First-principles data

Task: estimate the GGA-PBEsol result for GaBi₂LaBr₃ in P4/mmm.
Answer: volume 32.8 Å³ per atom

Task: estimate the GGA-PBEsol result for a sheet of NbW2S6.
Answer: density of states within about 0.4 eV of the Fermi level 0.343 states/eV per atom

Task: estimate the PBE+D3(BJ) result for a sheet of Hf3S4Se2 in C2/m (1 layer).
Answer: ionization energy 5.83 eV

Q: What does GGA-PBEsol give for the (100) surface of TiSi in Cmmm (9.1 Å film)?
A: The surface energy is 1.77 J/m².

Q: What does GGA-PBEsol give for CdIn2S4 in Ama2?
A: The calculated widest gap near the Fermi level is 0.954 eV and the calculated gap between filled and empty levels is 0.954 eV.
In the lab, CdIn2S4 (Fd-3m) shows a band gap of 2.21 eV (300 K, indirect, reflectivity).

Task: estimate the r²SCAN result for the (0001) surface of β-Ge3N4 in P63/m (4.6 Å film).
Answer: surface energy 2.37 J/m²

Task: estimate the PBE0@PBE result for zinc blende aluminium arsenide in F-43m.
Answer: calculated smallest direct gap 3.182 eV
Measurements on it find a smallest direct gap of 3.1 eV.

Task: estimate the GGA-PBE result for PbSnNi₃S₂ in R-3m.
Answer: density 7.609 g/cm³, mean distance to the nearest neighbour 2.366 Å, lattice constant a 5.527 Å, lattice constant c 14.01 Å, mean distance from Pb to its 6 nearest neighbours 2.828 Å and mean distance from Sn to its 6 nearest neighbours 2.764 Å

Q: What does r²SCAN give for GaAl₂In₅P₃Sb₅ in Pm?
A: The energy of mixing from In5Ga3P3Sb5 and In5Al3P3Sb5 in the Pm structure is 1.691 meV/atom.

Q: What does GGA-PBEsol give for IrTi₅Hf₂Si₈ in Pm?
A: The density of states within about 0.4 eV of the Fermi level is 0.478 states/eV per atom.

Task: estimate the HSE06@PBE result for a (100)-oriented surface of rutile hafnium(IV) oxide (t_film = 7.2 Å).
Answer: calculated smallest direct gap 5.842 eV
In the lab, bulk HfO2 (monoclinic, P21/c) shows a smallest direct gap of 5.61 eV (powder, 300 K, diffuse reflectance).

Q: What does GGA-PBEsol give for a thin film exposing the (001) face of NiZr (approx. thickness 8 Å, Si instead of the outermost Ni)?
A: The density of states within about 0.2 eV of the Fermi level is 1.068 states/eV per atom.

Task: estimate the SevenNet-l3i5+D3(BJ) (machine-learned potential) result for the (100) surface of ZrTiO4 in C2 (9.7 Å film).
Answer: surface energy 1.08 J/m²

Task: estimate the GGA-PBE result for TiSiC2 in P3m1.
Answer: lowest optical phonon at the zone centre (negative if imaginary) 89.76 cm⁻¹

Task: estimate the LDA result for NbTaLi₂O₆ in R3 (remark: doubtful: it includes the strain energy of another functional's geometry).
Answer: energy of mixing from LiTaO3 and LiNbO3 in the R3c structure 2.042 meV/atom

Task: estimate the SevenNet-0 (machine-learned potential) result for Al₃Ga₅N₃SbAs₄ in P3m1.
Answer: elastic constant C44 17.57 GPa and highest zone-centre vibration of the computed cell 633.0 cm⁻¹